Ir4Cu3 [R3], under 10 GPa pressure by LDA -> electronic density of states near the Fermi level (within about 0.2 eV) 0.932 states/eV per atom
YV2Sn2 [I4/mmm] by HSE06 (remark: without LO-TO splitting) -> maximum zone-center phonon frequency (no LO-TO splitting) 285 1/cm
Ba4SiGeS4Se4 [Pm], ε_[010] = -0.75%, uniaxial by r²SCAN+D3(BJ)-ATM -> theoretical band-gap energy 2.58 eV
Hg4S2SeTe [Cm] by r²SCAN+D4+SOC -> E_f -0.24 eV atom⁻¹
Zr2V2SnGe [Imma] by r2SCAN -> polycrystalline longitudinal sound velocity 5.333 km s⁻¹, transverse acoustic velocity vT in polycrystalline form 2.611 km s⁻¹, Debye characteristic temperature from elastic data 331.5 K
Ti3NbCu2 [P4/mmm] by PET-OMat-S (machine-learned potential) -> V/N 15.6 Å³/atom
Be3Zn5S7Se [P3m1] by PBEsol -> me* 0.23 m_e
BaLaPd2Sb2 [P-3m1] by vdW-DF -> E_f -1.06 eV atom⁻¹
Ba4SbI2Cl3 [Cm] by r²SCAN+D3(BJ) -> V/N 43.1 Å³/atom
LaScPt2Ge2 [P-3m1] by SevenNet-l3i5 (machine-learned potential) -> V/N 20.3 Å³/atom
B2Al4P5As [P3m1] by r2SCAN -> density 2.763 g/cc, average nearest-neighbor distance 2.200 Å, unit cell dimension a 3.681 Å, unit-cell edge length c 18.40 Å, average distance from the B site to its 4 nearest neighbors 2.165 Å
PNO [Cc] by rev-vdW-DF2 -> theoretical smallest valence-to-conduction band gap at the same k-point 5.591 eV
In2GaTe2Se [P-3m1], under biaxial strain of -1.5% in the (11-20) plane by HSE06 (remark: doubtful) -> electronic density of states near the Fermi level (within about 0.2 eV) 0.401 states/eV per atom
Ti3Pt [Pm-3n], under 4.5 GPa pressure by mBEEF -> V/N 15.2 Å³/atom; vs measured: Ti3Pt (Pm-3n) at ambient pressure: volume 15.91 Å³/atom (diffraction)
Y2Ni3P4 [P-4m2] by PBEsol -> E_f -1.14 eV atom⁻¹
4H-zinc(II) sulfide [P6_3mc], uniaxial strain ∥ [0001]: +1%, transverse dimensions constant by vdW-DF -> theoretical smallest valence-to-conduction band gap at the same k-point 2.071 eV; vs measured: unstrained ZnS (4H, P63mc): band gap 3.85 eV